C6H16GeI2P2 (P-1): theory against experiment

### Volume
| source | value | notes |
|---|---|---|
| r2SCAN+rVV10 | 12.25 Å³/atom | calculated |
| lab | 12.36 Å³/atom | 120 K, diffraction |